Calculated properties

| Formula | Symmetry | Case | Method | Remark | Result | experiment |
|---|---|---|---|---|---|---|
| HfZrO4 | P21/c | (001) surface, 8.0 Å film | revTPSS | - | ionization potential 6.3 eV | - |
| NiCu2 | Fmmm | - | EAM (force field) | - | average volume per atom 12 Å3/atom | - |
| ZrHf₄N₅ | No. 71 | - | MACE-MPA-0 (machine-learned potential) | - | K0 273 GPa | - |
| Al₃Ga₂InP₆ | No. 8 | - | PBEsol | doubtful | effective mass of electrons 0.35 m_0 | - |
| GaInPSb | No. 17 | - | PBE | - | a-axis lattice constant 6.092 angstrom; b 6.107 angstrom; c lattice constant 6.045 angstrom | - |
| BeZn3S4 | P-43m | - | PBE | - | calculated VBM–CBM gap 2.7 eV | - |
| AgCoAl | I4mm | (100) surface, 4.3 Å film | r2SCAN | - | γ_surf 1.9 J/m^2 | - |
| Zn₄RbAs₃ | No. 123 | Rb-site Ca, 1 in every 4 substituted | PBE | - | substitution energy 0.2 eV | - |
| Ga₃AsSb₂(100) | No. 44 | 8.6 Å thick film | PBE+D3(BJ) | doubtful: it includes the strain energy of another functional's geometry | γ_surf 0.7 J/m^2 | - |
| SrSn2Pb | P4/mmm | - | WC | - | ΔEf -0.5 eV per atom | - |
| nisbite (NiSb₂) | - | (100) slab, 5.2 Å thick film | PBE | - | N(E) within ~0.2 eV of EF 0.750 states/eV per atom | - |
| GaInO₃ | No. 194 | - | HSEsol | - | calculated maximum bandgap in the neighbourhood of the Fermi energy 2.853 eV; calculated HOMO-LUMO energy gap ΔEHL 2.853 eV | GaInO3 (β-Ga2O3 type, C2/m): band gap 3.3 eV (approximate) |
| CuNiCo(110) | No. 107 | 7.0 Å thick film | PBEsol | - | ⟨dNN⟩ 2.387 angstrom; film thickness measured between the outermost atomic centers 5.244 angstrom; shortest interatomic contact 2.346 angstrom | - |
| LiNaCl₂(110) | No. 123 | 8.1 Å thick film | revPBE | - | calculated VBM–CBM gap 5.5 eV | - |
| CrZr₂HfN₄ | No. 160 | Cr-site Ni, 1 in every 4 substituted | LDA | - | N(E) within ~0.4 eV of EF 0.346 states/eV per atom; spin polarisation of the electronic states near the Fermi level -3.99 %; total magnetization of the cell 6.649 μ_B; largest local spin magnetic moment μ_spin 2.102 μ_B | - |
| GeSiCSn | No. 6 | neutral interstitial Si, 24-atom simulation cell | r2SCAN | - | maximum atomic displacement in the host lattice 0.498 angstrom | - |
| MoTaSe₃Te | No. 156 | - | vdW-DF2 | - | N(E) within ~0.4 eV of EF 0.416 states/eV per atom | - |
| HfZrAl2N4 | P2/m | - | PET-OMat-S (machine-learned potential) | - | mixing enthalpy with respect to P3̄m1 ZrAlN₂ and P3̄m1 HfAlN₂ -1.866 meV per atom | - |
| Sn₃SSe₅ | No. 146 | - | GLLB-SC | - | calculated minimum direct energy gap 1.381 eV | Sn3SSe5 (alloy, P-3m1): optical gap 1.41 eV (300 K, piezoreflectance) |
| AgLiPtH₂ | No. 15 | - | PBEsol | - | mean nearest-neighbour distance of Ag 1.897 angstrom | - |
| PtZrSe₂Te₂ | No. 6 | two-dimensional crystal, thickness of 2 layers | PBE+D3(BJ) | doubtful | electron work function 4.8 eV | - |
| PbBa | No. 63 | - | PET-OMat-S (machine-learned potential) | - | average volume per atom 43 Å3/atom | - |
| Al₃In₂P₂As₃(112̄0) | No. 160 | 4.1 Å thick film | PBEsol | - | γ_surf 0.6 J/m^2 | - |
| BN | P-6m2 | neutral N vacancy (site 2 of 2), 36-atom cell | rev-vdW-DF2 | - | total magnetization of the cell 0.999 μ_B; largest local spin magnetic moment μ_spin 0.095 μ_B | - |
| Ga₃InAl₂As₂N₄ | No. 1 | - | PBEsol | - | density ρ 5.488 g cm⁻³; ⟨dNN⟩ 2.038 angstrom; a-axis lattice constant 5.645 angstrom; b 5.941 angstrom; c lattice constant 6.035 angstrom; average distance from As to its 4 nearest neighbors 2.445 angstrom | - |
| ZrAl | P4/mmm | - | PBEsol | - | N(E) within ~0.4 eV of EF 0.711 states/eV per atom; intraband plasma frequency ωp (isotropic average) 5.376 eV; ωp (basal plane) 5.658 eV; bare c-axis plasma frequency ωp,c 4.763 eV; product of resistivity and electron mean free path, averaged over directions 9.488 10⁻¹⁶ Ω m²; product of resistivity and electron mean free path in the ab plane 8.435 10⁻¹⁶ Ω m² | - |
| LuLaO₃ | No. 156 | - | SevenNet-l3i5 (machine-learned potential) | - | ΔEf -3.5 eV per atom | - |
| Si₈GeC₅Sn₂ | No. 8 | - | PBE | - | N(E) within ~0.4 eV of EF 0.116 states/eV per atom; mixing enthalpy with respect to P3m1 Si₄Ge₃Sn and P3m1 Si₄C₃Sn 48.18 meV per atom | - |
| Ga₄InAs₅(100) | No. 44 | 6.2 Å thick film | PBE | - | E_vac − E_CBM 4.6 eV | - |
| alpha-CdSO₄(100) | - | 13.1 Å thick film | PBE+D3(BJ) | - | ionization potential 7.3 eV | - |
| rock salt CaS | - | - | LDA | - | calculated maximum bandgap in the neighbourhood of the Fermi energy 2.068 eV; calculated HOMO-LUMO energy gap ΔEHL 2.068 eV | band gap 4.43 eV (NaCl type, single crystal, 2 K, indirect, X conduction band to Gamma valence band) |
| LuCuNI | P3m1 | (11-20) surface, 5.6 Å film | HSEsol | - | ionization potential 4.5 eV | - |